DFT results

We ran PBE on rhombohedral ferric oxide in No. 167 (-2% uniaxial strain along [0001]) and found that its average lateral strain is 0.746 %.

When cubic gallium bismuthide in No. 216 (on the lattice of GaSb) is calculated with SevenNet-0 (machine-learned potential), the G_H is 10.46 GPa, the modulus of elasticity (Hill average) is 29.64 GPa, the elastic stiffness c11 is 69.59 GPa, the elastic stiffness c12 is 53.81 GPa, the elastic stiffness c44 is 12.64 GPa and the Poisson's ratio ν_H in the Hill approximation is 0.416.

We ran rigid-ion Morse (force field) on orthorhombic strontium titanate in No. 74 (remark: doubtful) and found that its cell volume per atom is 12.1 A^3/atom. When SrTiO3 (Pm-3m) is measured, the volume is 11.85 Å³/atom (diffraction).

When cubic Ba2CrMnO6 in No. 225 is calculated with PBE+U, the cell parameter a is 7.955 Å.

We ran RPBE on hexagonal TaMoS2Se2 in No. 187 (-1% biaxial strain in the (0001) plane) and found that its calculated band gap is 0.00 eV.

When ZrGe3O8 in P2/m is calculated with vdW-DF-cx (remark: doubtful), the electron effective mass m* is 0.26 m₀.

When orthorhombic ordered PbHf0.5Ti0.5O3 in No. 25 (-1.6% biaxial strain in the (001) plane) is calculated with MS2, the calculated band gap is 2.47 eV.

We ran r2SCAN on trigonal TaSi5C3Ge3 in No. 156 and found that its near-Fermi-level density of states (DOS, window half-width ≈ 0.4 eV) is 0.230 states/eV per atom.

We ran PBEsol on a two-dimensional (2D) nanosheet of Pt4Tl2Bi3I3 and found that its calculated band gap is 1.16 eV.

We ran r2SCAN on hexagonal TaGe in No. 194 (remark: without LO-TO splitting) and found that its top zone-centre optical mode is 286 cm^-1.

We ran PBEsol on SnSiO4 in P21/c and found that its avg. NN distance at the Sn site (6 neighbors) is 2.048 Å.

When InBAl4N6 in Cm is calculated with PBEsol, the cell volume per atom is 10.4 A^3/atom.

We ran GLLB-SC on tetragonal ordered BaHf0.5Zr0.5O3 in No. 123 (at 3 GPa) (remark: doubtful: the result may have an error that comes from the set-up or the analysis) and found that its electron effective mass m* is 0.56 m₀.

We ran PBE0@PBE on trigonal CdHfMoO6 in No. 149 and found that its calculated minimum direct band gap is 4.806 eV.

We ran r2SCAN+D3(BJ) on trigonal ordered Hf0.5Ti0.5S2 in No. 164 (-2% biaxial strain in the (0001) plane) and found that its lowest Γ-point phonon frequency excluding acoustic modes (imaginary reported as negative) is 31.41 cm^-1.

When rhombohedral ordered In0.5Ga0.5P0.5As0.5 in No. 160 (+1.5% biaxial strain in the (0001) plane, other dimensions held) is calculated with PET-MAD-S 1.6 (machine-learned potential), the lowest Γ-point phonon frequency excluding acoustic modes (imaginary reported as negative) is 61.80 cm^-1.

We ran HSE06 on a two-dimensional (2D) nanosheet of ordered HgCl0.5Br1.5 and found that its calculated band gap is 3.97 eV.

We ran optB88-vdW on PdCoO2 delafossite and found that its calculated band gap is 0.00 eV. In experiments on it, the band gap is 0 eV (a metal, no gap).

When tetragonal MgCd2Mn3Te6 in No. 123 is calculated with MACE-MPA-0 (machine-learned potential), the enthalpy of formation is -0.27 eV atom⁻¹.

When ZrSiC2 in R3m (+1.6% uniaxial strain along [0001]) is calculated with PET-MAD-S 1.6 (machine-learned potential), the cell volume per atom is 13.5 A^3/atom.

When CuZnSSe in P3m1 (+1% biaxial strain in the (10-10) plane) is calculated with SevenNet-l3i5 (machine-learned potential), the elastic strain energy is 1.072 meV/atom and the ⟨σ_∥⟩ (tension positive) is 0.856 GPa.

When hexagonal MoNiP in No. 189 (on the lattice of MnNiP) is calculated with PBE, the avg. NN distance r_NN is 2.307 Å and the avg. NN distance at the Mo site (11 neighbors) is 2.592 Å.

We ran PBEsol on hexagonal HfTaN2 in No. 187 (+0.5% uniaxial strain along [0001]) (remark: without LO-TO splitting) and found that its top zone-centre optical mode is 656 cm^-1.

When MoO3 in Cmcm is calculated with LDA, the ΔE relative to Pnma is 11.55 meV/atom.

We ran PBE on LiFeNbO4 in Imma (remark: doubtful: it includes the strain energy of another functional's geometry) and found that its enthalpy of formation is -2.14 eV atom⁻¹.

When Sr in Im-3m is calculated with r2SCAN, the cell volume per atom is 55.8 A^3/atom. When Sr (Fm-3m) is measured, the volume is 56.32 Å³/atom (diffraction).

We ran SevenNet-l3i5 (machine-learned potential) on tetragonal Ni7Au in No. 123 (-4.5% biaxial strain in the (001) plane, other dimensions held) and found that its elastic strain energy is 71.27 meV/atom and its ⟨σ_∥⟩ (tension positive) is -24.24 GPa.

We ran rigid-ion Morse (force field) on rock-salt ZnO in Fm-3m (remark: doubtful: it includes the strain energy of another functional's geometry) and found that its total energy per atom referenced to the zinc-blende (B3) structure is -42.57 meV/atom.

We ran PBEsol on rhombohedral MoSn3S8 in No. 166 and found that its enthalpy of formation is -0.41 eV atom⁻¹.

We ran LDA on rhombohedral CuMnS2 in No. 166 (remark: not the ground state) and found that its total magnetic moment per atom is 0.99 μB per atom.

When hexagonal thallium carbonate in No. 193 is calculated with MACE-MPA-0 (machine-learned potential), the cell volume per atom is 17.7 A^3/atom.

We ran PET-OMat-S (machine-learned potential) on trigonal WSiC2 in No. 156 (remark: without LO-TO splitting) and found that its top zone-centre optical mode is 769 cm^-1.